Benchmark for Er(SO4)(OH) (P21/c)

Volume: expt.: 10.92 Å³/atom (90 K, diffraction) | calculated: r2SCAN meta-GGA 10.77 Å³/atom